Rb2TaBr6 (Fm-3m): calculated and measured properties

Lattice constant a: calculated: r²SCAN 10.6 Å | lab: 10.62 Å (single crystal, 296 K, single-crystal X-ray diffraction)